Computed values

compound & symmetry & case & functional & remark & result & lab value \\
\hline
Y2Pt2Bi & P4/mbm, no. 127 & - & r2SCAN & - & E_f -1.2 eV atom⁻¹ & - \\
Zr4CN3(110) slab & P4/mmm, no. 123 & 6.9 Å thick film & rVV10 & doubtful: it includes the strain energy of another functional's geometry & surface energy per unit area 1.7 J/m^2 & - \\
Ba2LuInO5 & Cm, no. 8 & - & HSE06 & - & cell volume per atom 18 A^3/atom & - \\
Cd4HgS4Se & Cm & - & HSE06 & - & cell volume per atom 26 A^3/atom & - \\
rhombohedral CrCl3 & - & ultrathin sheet, 2-layer stack & rev-vdW-DF2 & - & theoretical electronic band gap 1.7 eV & CrCl3 (2D monolayer of edge-sharing CrCl6 octahedra, R-3): band gap = 2.68 eV (monolayer, film, 4.3 K, scanning tunnelling spectroscopy) \\
LiMgWPd9 & I4/mmm, no. 139 & - & TASK & - & DOS within ~0.4 eV of E_F 0.672 states/eV per atom & - \\
CaO & P63/mmc, no. 194 & P atom occupying an O lattice site, sublattice concentration 1/16 & r2SCAN & - & a-axis length 4.049 Å; lattice parameter c 4.831 Å; ⟨d⟩ from the doped site to its 5 NNs 2.601 Å; volume change per atom 4.785 % & - \\
ordered Sn0.3Ge0.7 & I-4m2, no. 119 & neutral Sn monovacancy (next to 4 Sn), Ge-rich case, periodic cell with 30 atoms & MACE-MPA-0 (machine-learned potential) & - & formation energy E_f 0.1 eV & - \\